DFT results

* SnAuAs in C2, no. 5, (100) surface plane, thickness t = 16.7 Å: OFR2 (remark: doubtful: it includes the strain energy of another functional's geometry) surface energy 0.5 J/m2
* Sn3Co2La9 in P-3m1, no. 164, neutral La vacancy (14-fold site), relative to the pure elements, supercell of 28 atoms: DFT (r2SCAN) formation energy 2.0 eV
* Ag3AsS4 (silver tetrathioarsenate) in Pmn2_1, no. 31, Bi on the Ag site (site 1 of 2), 1 of 12 replaced: evGW0@r2SCAN computed widest gap near the Fermi level 1.908 eV, computed gap between filled and empty levels 1.908 eV
* Nb3AsTe3 in P63/m, Se substituting for Te, 1 in 18: DFT (r2SCAN) lattice constant a 10.45 Å, lattice constant c 3.580 Å, mean distance from the doped site to its 4 nearest neighbours 2.676 Å, change in volume per atom -0.626 %
* Pb7SnS2Se4Te2 in I4/mmm, no. 139: DFT (r2SCAN) (remark: doubtful: the gap is so narrow that the bands may be inverted) electron effective mass 0.14 m_e
* AuK2Br5 in I4mm, no. 107: DFT (r2SCAN) volume 34 Å³/atom
* Sn2Al2Sr3 in Immm, no. 71, (100) surface plane, thickness t = 4.5 Å: DFT (r2SCAN) computed band gap 0.0 eV
* Ti2AlO5 in Cmcm, (001) surface, 4.8 Å film: DFT (r2SCAN) surface energy 1.6 J/m2
* Pd13Te3 in Fd-3m, no. 227, Ni on the Pd site (next to 1 Te), 1 of 26 replaced: hybrid DFT (HSE06) substitution energy 0.7 eV
* Rh4CoAl5 in P4/mmm, (101) surface, 11.6 Å film: DFT (r2SCAN) mean distance to the nearest neighbour 2.477 Å, distance between the film's outermost nuclei 10.78 Å, shortest distance between two atoms 2.349 Å
* SrUO4 in R-3m, (11-20) surface, 7.8 Å film: PET-OMat-S (machine-learned potential) surface energy 0.7 J/m2
* ZnV2O6 (zinc metavanadate) in Amm2, no. 38, neutral interstitial Zn, calculated in a cell of 36 atoms: hybrid DFT (HSE06) (remark: doubtful) computed widest gap near the Fermi level 1.266 eV, net spin moment of the cell 2 μB [measured: undoped ZnV2O6 (C2/m): band gap 2.09 eV (powder, diffuse reflectance)]
* AgBrCl, 2D form: r2SCAN+D3(BJ)-ATM (remark: doubtful) work function 6.5 eV
* YNbO4 (yttrium orthoniobate) in P2/c, no. 13, (010) surface plane, thickness t = 10.8 Å: hybrid DFT (HSE06) ionization potential 8.1 eV
* Pd2LaMg in R-3m, no. 166, (11-20) surface plane, thickness t = 9.0 Å: hybrid DFT (HSE06) density of states within about 0.2 eV of the Fermi level 0.486 states/eV per atom
* ZrPtGa in P63/mmc, neutral Zr-on-Pt antisite, 36-atom cell: hybrid DFT (HSE06) density of states within about 0.4 eV of the Fermi level 0.473 states/eV per atom
* SrCa5SeTe5 in Cm: DFT (r2SCAN) hole mass (harmonic mean over directions) 0.372 m_e, energy of mixing from Sr6SeTe5 and Ca6SeTe5 in the C2/m structure 5.508 meV/atom
* beta-dialuminium titanium pentaoxide in Cmcm, no. 63, Fe on the Ti site, 1 of 6 replaced: r2SCAN+rVV10 net spin moment of the cell 4 μB, largest spin moment on one atom 3.168 μB
* Rb2KAt3 in P-3m1, (11-20) surface, 10.4 Å film: BEEF-vdW electron affinity 2.7 eV
* Ti2NiO5 in Cmcm, no. 63, neutral O vacancy (next to 1 Ni and 2 Ti), relative to the pure elements, supercell of 48 atoms: DFT-LDA (remark: doubtful: it includes the strain energy of another functional's geometry) formation energy 4.6 eV
* alpha-titanium, (10-11) surface plane, thickness t = 6.6 Å: hybrid DFT (HSE06) computed band gap 0.0 eV [measured: bulk Ti (P63/mmc): band gap 0 eV (a metal, no gap)]
* Al4CuAg2 in Imm2, no. 44, neutral Al vacancy (next to 2 Ag and 10 Al), calculated in a cell of 35 atoms: DFT (PBEsol) density of states within about 0.4 eV of the Fermi level 0.329 states/eV per atom
* InP (indium monophosphide) in P4_2/mnm, no. 136, (100) surface plane, thickness t = 14.3 Å: r2SCAN+D3(BJ)-ATM electron affinity 4.0 eV [measured: InP (F-43m): electron affinity 4.3 eV ((100) face, cleaned and annealed surface, UV photoemission)]
* PbO2 (plumbic oxide) in Pnma, no. 62, Y on the Pb site, 1 of 8 replaced: DFT-LDA density of states within about 0.4 eV of the Fermi level 0.775 states/eV per atom
* Ca5SrO6 in C2/m, no. 12: DFT (PBEsol) formation energy -3.0 eV/atom
* InNbO4 (indium orthoniobate) in Pnc2, no. 30, neutral interstitial Nb, relative to the pure elements, supercell of 24 atoms: SCAN (remark: doubtful: it includes the strain energy of another functional's geometry) formation energy 2.9 eV
* AlNiGd in P-62m, no. 189, (10-10) surface plane, thickness t = 11.8 Å: DFT (PBEsol) surface energy 1.6 J/m2
* Pd20Te7 in R-3, Mn substituting for Pd (site 3 of 4), 1 in 20: vdW-DF-cx (remark: doubtful: it includes the strain energy of another functional's geometry) substitution energy 0.5 eV
* Al3Ni5 in Cmmm, no. 65: PET-OMat-S (machine-learned potential) volume 12 Å³/atom
* Zr6RuBi2 in P31m, neutral Ru-on-Bi antisite, 27-atom cell, from the pure elements: hybrid DFT (HSE06) (remark: doubtful: it includes the strain energy of another functional's geometry) formation energy 1.5 eV
* TiS2 (titanium disulphide) in I4_1/amd, no. 141, Pd on the Ti site, 1 of 8 replaced: DFT (r2SCAN) (remark: doubtful: it includes the strain energy of another functional's geometry) substitution energy 4.2 eV
* Hg2SSe in I-42d, (110) surface, 10.6 Å film: HISS electron affinity 4.8 eV